DFT results

ZB gallium arsenide by HSE06 hybrid DFT => calculated energy gap 0.91 eV [measured: band gap 1.4 eV (zincblende)]
ordered Mg0.2Zn0.8S in R3m, #160 by SevenNet-l3i5 (machine-learned potential) => stiffness matrix element C44 22.41 GPa
YScAl4N6 in Cm, -1.5% biaxial strain in the (001) plane by SCAN => hole effective mass mh* harmonically averaged over directions 0.528 m_e
FePdNi2 in R3m, #160, -2% [0001] uniaxial strain by WC => net spin moment 1.09 μB/atom
ZrSn3S8, two-dimensional crystal by DFT-LDA => ionization potential (IP) 6.80 eV
LaRu3Si2 in P6/mmm, #191 by SCAN => density of electronic states g(E) within roughly 0.2 eV on either side of the Fermi level 0.869 states/eV per atom
PbSc4Te7 in P-3m1, #164 by rev-vdW-DF2 (remark: doubtful) => calculated energy gap 0.46 eV
σ-nickel pyrophosphate in P21/c, #14, -2% isotropic strain within the (001) plane by PET-OMat-S (machine-learned potential) (remark: not the ground state) => cell volume per atom 10.5 Å³ per atom [measured: unstrained Ni2P2O7 (P21/c): volume 10.42 Å³/atom (diffraction)]
Si3Ge2C3 in Cmm2, -0.75% biaxial strain in the (001) plane by DFT (PBE) => lattice constant a 6.643 Å, b lattice parameter 6.752 Å, unit cell dimension c 4.794 Å, density 4.101 g/cm^3, mean nearest-neighbour (NN) spacing 2.014 Å, minimum first-shell coordination distance d_min of C 1.954 Å
CoPdNi2 in Pmm2, #25, -2.4% isotropic strain within the (010) plane by PET-OMat-S (machine-learned potential) => strain energy 15.93 meV/atom, average in-plane stress (tensile positive) -9.463 GPa
Ge2Ga2Se5 in P-3m1, #164 by DFT-LDA (remark: without LO-TO splitting) => highest phonon wavenumber at q = 0 (without LO–TO splitting) 233 1/cm
CrNiAs in P-62m, #189, ε_biax = -3.6% in the (0001) plane, all other strains zero by DFT (PBEsol) => calculated energy gap 0.00 eV
HoCrTeO6 in P-31c by PBE+U (remark: 4f levels left out) => calculated E_CBM − E_VBM over the mesh k-points only (may exceed the true Eg, taken as 0 if below 0.1 eV) 2.65 eV
CrB-type calcium monosilicide by DFT (PBEsol) => density of electronic states g(E) within roughly 0.2 eV on either side of the Fermi level 0.452 states/eV per atom, average Fermi velocity 3.403 10⁵ m/s
cubic V4GaS8, +1.2% [001] uniaxial strain by DFT (PBE) => net spin moment 0.38 μB/atom [measured: unstrained V4GaS8 (F-43m): saturation moment per atom 0.062 μB]
In2GaPSb2 in I-4m2 by optB86b-vdW => cell volume per atom 30.1 Å³ per atom
W2CTa in R-3m, #166 by r2SCAN meta-GGA => density of electronic states g(E) within roughly 0.2 eV on either side of the Fermi level 0.533 states/eV per atom, average Fermi velocity 4.236 10⁵ m/s
RuSi2 in Fm-3m, #225 by SevenNet-l3i5 (machine-learned potential) (remark: doubtful: the cell is unstable against strain in DFT) => stiffness matrix element C11 124.3 GPa, stiffness matrix element C12 176.5 GPa, stiffness matrix element C44 -203.8 GPa
TaHfW2N4 in Cm by WC (remark: doubtful: it includes the strain energy of another functional's geometry) => relative energy vs. the Pmm2 ordering with 44% heteroatomic pairs -2.984 meV/atom
InBGaAl2As5 in R3m by PET-OMat-S (machine-learned potential) => cell volume per atom 22.8 Å³ per atom
Ba2ZrMoO6 in Fm-3m, #225 by DFT (PBEsol) => lattice constant a 8.209 Å, density 6.697 g/cm^3, mean nearest-neighbour (NN) spacing 2.192 Å, minimum first-shell coordination distance d_min of Zr 2.103 Å, longest Zr bond length in the first coordination shell 2.103 Å
ordered CdTe0.5Se0.5 in Cm, #8, -3% [010] uniaxial strain by bond-order (force field) => strain energy 3.723 meV/atom, stress along the uniaxial loading direction (positive for tension) -1.357 GPa
Cd3SeTe2 in P-3m1, #164, external pressure of 3 GPa by PET-MAD-S 1.6 (machine-learned potential) => cell volume per atom 25.1 Å³ per atom
SbRhS4, two-dimensional crystal by DFT (PBEsol) => mean 2D Young's modulus 75.12 N/m